{"compound": "K2H", "space_group": "P-3m1", "method": "r2SCAN meta-GGA", "phonon-limited resistivity at 300 K [μΩ cm]": 12.1}
{"compound": "CaHg₂", "space_group": "P6/mmm", "method": "DFT (PBEsol)", "phonon-limited resistivity at 300 K [μΩ cm]": 26.5}
{"compound": "K₂Ti₅C₃O₄", "space_group": "R-3m", "method": "r2SCAN meta-GGA", "phonon-limited resistivity at 300 K [μΩ cm]": 26.9}
{"compound": "HfGe", "space_group": "Cmcm", "method": "r2SCAN meta-GGA", "phonon-limited resistivity at 300 K [μΩ cm]": 26.3, "experiment": "HfGe (Pnma): resistivity 160 μΩ cm (polycrystal, 293 K, four-probe)"}